Calculated properties

r2SCAN predicts that a random alloy of Cu3Sb0.5As0.5S4 (I-42m) has an energy of formation of -0.30 eV per atom.
r2SCAN gives trigonal BaAg$_{2}$S$_{2}$ (P-3m1) an energy of formation of -1.05 eV per atom.
r2SCAN gives stannite Cu$_{2}$MnSnSe$_{4}$ an energy of formation of -0.49 eV per atom.
r2SCAN gives a random substitutional alloy of Cu$_{2}$Hg$_{0.5}$Mn$_{0.5}$SiS$_{4}$ (Pmn2$_{1}$) an energy of formation of -0.60 eV per atom.
r2SCAN predicts that a random substitutional alloy of Mo$_{0.125}$Ga$_{0.875}$N (P6$_{3}$mc) has an energy of formation of -0.49 eV per atom.
r2SCAN gives a random substitutional alloy of RuHf$_{0.767}$Al$_{0.233}$ (Pm-3m) an energy of formation of -0.84 eV per atom.
r2SCAN gives a random substitutional alloy of Zn$_{0.25}$Ti$_{0.75}$NiSb (F-43m) an energy of formation of -0.52 eV per atom.
r2SCAN gives a random substitutional alloy of SrSb$_{1.5}$Bi$_{0.5}$O$_{6}$ (P-31m) an energy of formation of -1.93 eV per atom.
r2SCAN+rVV10 gives rhombohedral RaGa$_{2}$I$_{6}$ (R3) an energy of formation of -1.01 eV per atom.
r2SCAN gives hexagonal DyRhBi (P-62m) an energy of formation of -0.84 eV per atom.
r2SCAN+U predicts that Ni2SiO4 (Fd-3m) has an energy of formation of -2.05 eV per atom. Experimentally, Ni2SiO4 (Fd-3m) has a formation enthalpy of -1390 kJ/mol (powder, 298.15 K).
r2SCAN+rVV10 predicts that rhombohedral Bi$_{8}$Te$_{3}$ (R-3m) has an energy of formation of -0.12 eV per atom.
r2SCAN gives orthorhombic Sc$_{3}$Se (Cmcm) an energy of formation of -0.89 eV per atom.
r2SCAN+rVV10 predicts that orthorhombic HfSnS$_{3}$ (Pnma) has an energy of formation of -1.30 eV per atom.
r2SCAN+U gives a random alloy of V0.5Cr1.5O3 (R-3c) an energy of formation of -2.40 eV per atom.
r2SCAN predicts that a random substitutional alloy of Fe$_{0.25}$W$_{0.75}$ (Im-3m) has an energy of formation of 0.15 eV per atom.